Calculated properties

In experiments on CuAlO2 (R-3m), the volume is 10.04 Å³/atom (diffraction). We ran GGA-PBEsol on CuAlO2 (space group P3m1) and found that its cell volume per atom is 10.9 Å3/atom. When a sheet of BiSbSeTe2 is calculated with HSE (remark: doubtful), the ionization energy is 6.00 eV. When Co3PdNi2 (space group P3m1) is calculated with r²SCAN (remark: doubtful: it includes the strain energy of another functional's geometry), the formation energy per atom is 0.07 eV per atom. When beta-pyrochlore CsW2O6 (biaxial ε∥ = -2%, (001) plane) is calculated with GGA-PBEsol (remark: doubtful), the electronic density of states near the Fermi level (within about 0.4 eV) is 0.500 states/eV per atom. Experiment gives unstrained BaTiO3 (perovskite) a band gap of 3.4 eV (thermal gap (electron-hole ionisation enthalpy), extrapolated to 0 K). We ran PBE0 on rhombohedral BaTiO3 (+3% biaxial strain in (0001), no Poisson relaxation) and found that its theoretical VBM–CBM gap is 4.78 eV. We ran SevenNet-l3i5 (machine-learned potential) on Bi2RuFeO6 (space group R3) (+1.5% uniaxial strain along [0001]) and found that its E(ε) − E(0) is 0.566 meV per atom and its tension-positive uniaxial stress is 0.951 GPa. When rocksalt HfN is calculated with AM05, the electronic density of states near the Fermi level (within about 0.2 eV) is 0.298 states/eV per atom and the mean Fermi velocity ⟨vF⟩ is 11.09 10⁵ m/s. We ran GGA-PBE on AuAgCd2 (space group Fm-3m) (remark: without LO-TO splitting) and found that its highest Γ-point phonon frequency is 119 1/cm. We ran CHGNet 0.3.0 (machine-learned potential) on Sb (space group Im-3m) and found that its elastic stiffness constant C11 is 25.64 GPa, its elastic stiffness constant C12 is 34.96 GPa and its elastic stiffness constant C44 is -7.93 GPa. When W2Mo2S7Se (space group Cm) (-1.2% biaxial strain in the (100) plane) is calculated with PBE+D3(BJ), the directionally averaged hole effective mass (harmonic mean) is 0.768 mₑ, the E(ε) − E(0) is 4.613 meV per atom and the average in-plane normal stress (+ tensile, − compressive) is -3.551 GPa. We ran rev-vdW-DF2 on ScKH2F2 (space group R3m) and found that its formation energy per atom is -1.99 eV per atom. When Ba2ZrSnO6 (space group P4/mmm) is calculated with SevenNet-0 (machine-learned potential), the cell volume per atom is 15.1 Å3/atom. When GaNO4 (space group P3_121) is calculated with MACE-MPA-0 (machine-learned potential), the formation energy per atom is -0.67 eV per atom. When BN (space group P-6m2) (+3% biaxial strain in (0001), no Poisson relaxation) is calculated with DFT-LDA (remark: doubtful: the k-points may have missed a band edge, or a crossing of bands), the electron effective mass is 0.76 mₑ. We ran GGA-PBEsol on RuNbO4 (space group I-4m2) (remark: doubtful) and found that its net spin moment is 0.06 μB per atom. When Hf2CN (space group R-3m) (biaxial ε∥ = -1%, (0001) plane) is calculated with MACE-MPA-0 (machine-learned potential), the cell volume per atom is 11.9 Å3/atom. When Hf4CN3 (space group Cmmm) (biaxial ε∥ = +1%, (001) plane) is calculated with r²SCAN, the electronic density of states near the Fermi level (within about 0.2 eV) is 0.264 states/eV per atom. We ran r²SCAN on SrZrPd4Ga4 (space group P4mm) and found that its electronic density of states near the Fermi level (within about 0.2 eV) is 0.510 states/eV per atom. We ran DFT-LDA on Al3PAsSb (space group Imm2) (same cell size and shape as Ga3PAsSb) and found that its ⟨dNN⟩ is 2.431 Å and its mean distance between the aluminum site and the 4 closest atoms is 2.463 Å. We ran GGA-PBEsol on Sn2GeSi (space group R3m) (-3% uniaxial strain parallel to [0001]) and found that its cell volume per atom is 28.7 Å3/atom. When PdPtGeSi (space group Pm) is calculated with GGA-PBE, the DOS at the Fermi level is 0.256 states/eV per atom. We ran MS2 on MgCuO2 (space group P4mm) (remark: doubtful) and found that its electronic density of states near the Fermi level (within about 0.4 eV) is 0.204 states/eV per atom. Experiment gives unstrained Ge (4-layer polytype, P63/mmc) a highest zone-centre phonon of 299 cm⁻¹ (powder, Raman). We ran rev-vdW-DF2 on hexagonal-diamond Ge (space group P6_3/mmc) (+1% uniaxial strain parallel to [11-20]) (remark: without LO-TO splitting) and found that its highest Γ-point phonon frequency is 268 1/cm. Measurements on unstrained BiOCl (P4/nmm) find a volume of 18.49 Å³/atom (293 K, diffraction). When tetragonal BiOCl (space group P4/nmm) (+4.5% uniaxial strain along [110]) is calculated with revPBE+D3(BJ), the cell volume per atom is 19.0 Å3/atom. We ran PET-MAD-S 1.6 (machine-learned potential) on CsSnF3 (space group Pm-3m) and found that its formation energy per atom is -2.62 eV per atom. We ran HSE06@PBE on ZrGeO4 (space group Cmmm) (+1% uniaxial strain parallel to [100]) and found that its theoretical minimum vertical band gap is 3.193 eV. When BaAg2ZrTe4 (space group Cmm2) (+0.5% uniaxial strain parallel to [010]) is calculated with AM05, the electron effective mass is 0.52 mₑ. We ran SevenNet-l3i5 (machine-learned potential) on NiSe (space group P63mc) (remark: doubtful: it includes the strain energy of another functional's geometry) and found that its E − E(R3m) is -10.98 meV per atom. When PdPt3Ge2Si2 (space group Pm) (same cell size and shape as PdNi3Ge2Si2) is calculated with GGA-PBE, the electronic density of states near the Fermi level (within about 0.2 eV) is 0.250 states/eV per atom. When W3Mo (space group P2/m) ([001]–[010] shear strain: +4.5%) is calculated with WC (remark: doubtful: the differences between the cells may be largely numerical noise or rounding), the electronic density of states near the Fermi level (within about 0.2 eV) is 0.480 states/eV per atom and the mean Fermi velocity ⟨vF⟩ is 7.460 10⁵ m/s. When NiAgCu2 (space group P-3m1) is calculated with GGA-PBEsol, the ρλ product along [001] is 10.66 10⁻¹⁶ Ω m², the Hill-averaged Poisson ratio is 0.344, the longitudinal sound velocity vl (polycrystalline) is 4.914 km/s, the vt (polycrystal) is 2.394 km/s and the Debye temperature from elastic wave velocities is 344.5 K. We ran CHGNet 0.3.0 (machine-learned potential) on HfTiSi2 (space group Pmc2_1) (+1.2% uniaxial strain parallel to [100]) and found that its E(ε) − E(0) is 0.497 meV per atom and its tension-positive uniaxial stress is 0.745 GPa.